At the PBEsol level, Sr2Pd2In (P-1) shows a density of states N(E) averaged over approximately EF ± 0.4 eV of 0.468 states/eV per atom.
According to LDA, cubic CrFeCoZn (110) (F-43m, no. 216) (d_slab = 8.2 Å) (remark: doubtful) has a work function of 4.46 eV.
According to PET-MAD-S 1.6 (machine-learned potential), monoclinic NbWSi4 (010) (P2_1/m, no. 11) (d_slab = 4.6 Å) has a surface energy per unit area of 2.17 J m⁻².
At the PET-OMat-S (machine-learned potential) level, a neutral germanium monovacancy in trigonal GeSi5 (P3m1, no. 156) (supercell of 24 atoms, under germanium-rich conditions) shows a defect formation energy of 3.41 eV.
At the PW91 level, the (001) surface of TiGeSi (C2/c) (4.4 Å film) shows a density of states N(E) averaged over approximately EF ± 0.2 eV of 0.714 states/eV per atom.
According to r2SCAN+D3(BJ)-ATM, a sheet of WMoSe4 (Pmmn) (1 layer) has a cleavage energy Ecl of 0.32 J m⁻².
At the PBE level, trigonal ordered Cd0.5Zn0.5O (P3m1, no. 156) (remark: doubtful: it includes the strain energy of another functional's geometry) shows a heat of formation of -1.16 eV per atom.
According to PBE, an iron-for-cobalt substitution in orthorhombic IrCoCu2Al4 (Cmm2, no. 35) (1-in-4 replacement) has an a-axis lattice constant of 5.070 Å, a length of lattice vector b of 8.049 Å, a lattice constant c of 5.146 Å, an average distance from the dopant site to its 14 nearest neighbors of 2.732 Å and a volumetric strain based on volume per atom of 0.026 %.
At the r²SCAN level, Ti2ZnSi (Pmmm) shows a density of states N(E) averaged over approximately EF ± 0.4 eV of 0.686 states/eV per atom.
According to PET-OMAD-S (machine-learned potential), rhombohedral AlBN2 (11-20) (R3m, no. 160) (d_slab = 4.3 Å) has a surface energy per unit area of 1.69 J m⁻².
At the HSE06@PBE level, a 2D sheet of triclinic MoTe4Br (P-1, no. 2) (layer count 1) shows a calculated band gap Eg of 1.59 eV.
According to WC, the (11-20) surface of Li2TaNbO6 (R-3) (10.4 Å film) (remark: doubtful: it includes the strain energy of another functional's geometry) has a surface energy per unit area of 1.05 J m⁻².
According to r2SCAN+rVV10, a 2D sheet of GeBiAsSe4 (remark: doubtful) has a valence band maximum below the vacuum level of 5.01 eV.
At the PBE level, the (100) surface of GaAl4P5 (I-4) (17.3 Å film) (remark: doubtful: it includes the strain energy of another functional's geometry) shows a surface energy per unit area of 1.49 J m⁻².
At the revPBE level, tetragonal LiFeAs (P4/nmm, no. 129) shows a density of states N(E) averaged over approximately EF ± 0.4 eV of 0.576 states/eV per atom, a spin polarisation of the electronic states near the Fermi level of -30.10 % and a max. atomic spin moment ms of 0.347 μ_B.
At the LDA level, orthorhombic HfNiGeSi (Pmn2_1, no. 31) shows a density of states N(E) averaged over approximately EF ± 0.2 eV of 0.329 states/eV per atom.
According to LDA, an arsenic-for-selenium substitution (site 7 of 7) in trigonal Zr2Pt3S3Se7 (P3m1, no. 156) (14.3% As doping) has a density of states N(E) averaged over approximately EF ± 0.4 eV of 0.243 states/eV per atom.
According to HSE06@PBE, a sheet of Al2SeS (P-3m1) (2 layers) has a calculated lowest direct bandgap of 3.331 eV.
According to PET-OMat-S (machine-learned potential), Zn3HgS4 (P-43m) has a heat of formation of -0.63 eV per atom.
When bulk CdS (β, zincblende, F-43m) is measured, the band gap is 2.5 eV. At the PBE+D3 level, the (110) surface of hawleyite (CdS) (d_slab = 10.3 Å) shows a calculated lowest direct bandgap of 1.749 eV.
According to MACE-MPA-0 (machine-learned potential), orthorhombic Au4In4SnSb3 (Amm2, no. 38) has a heat of formation of -0.13 eV per atom.
According to SevenNet-l3i5 (machine-learned potential), cubic ordered Sn0.5Ge0.5 (F-43m, no. 216) has a mixing energy relative to Ge and Sn in the Fd-3m structure of 7.109 meV/atom.
Experiment gives the (100) surface of Ga2O3 (C2/m) an electron affinity of 4 eV (single crystal, (100) face, photoemission spectroscopy). At the PBE level, beta-Ga2O3 (100) (d_slab = 11.9 Å) shows a CBM depth below vacuum of 4.91 eV.
According to optB88-vdW, the (100) surface of O'3-NaNiO2 (C2/m) (7.5 Å film) (remark: doubtful: the average over energy may be far from the value at the Fermi level itself, and can even change the other way) has a spin polarisation of the electronic states near the Fermi level of -56.64 %.
At the r2SCAN+D3(BJ) level, an antimony-for-tellurium substitution in hexagonal MoSeTe (P-6m2, no. 187) (1-in-8 replacement) (remark: doubtful: the moment doesn't fit the electron count, so bands are partly filled on this k-mesh) shows a calculated max. energy gap near EF of 0.216 eV and a calculated occupied-unoccupied gap of 0.000 eV.
According to MEAM (force field), FeCo2Ni (P4/mmm) (remark: without LO-TO splitting) has a maximum zone-center phonon frequency (no LO-TO splitting) of 413 cm-1.
At the PBE level, monoclinic Ni3Sn4 (001) (C2/m, no. 12) (d_slab = 9.9 Å) shows a work function of 4.03 eV.
Measurements on CaO (Fm-3m) find a mean surface energy of 1.31 J/m² (298 K, surface enthalpy). At the PET-MAD-S 1.6 (machine-learned potential) level, rocksalt CaO (110) (d_slab = 3.4 Å) shows a surface energy per unit area of 1.41 J m⁻².
At the r2SCAN+SOC level, the (100) surface of SnPb2CGe2 (I-4m2) (6.2 Å film) shows a work function of 4.26 eV.
At the PBEsol level, monoclinic ordered ScAl0.5In0.5Si2O7 (C2, no. 5) shows a conduction-band effective mass of 0.69 m_e.
When GaS (P63/mmc) is measured, the volume is 21.57 Å³/atom (diffraction). At the PET-OMat-S+D3(BJ) (machine-learned potential) level, β-GaS (P6_3/mmc, no. 194) shows a mean atomic volume of 21.5 Å³ per atom.
At the PBEsol level, trigonal Ge2SiC (11-20) (P3m1, no. 156) (d_slab = 3.6 Å) shows a work function of 4.45 eV.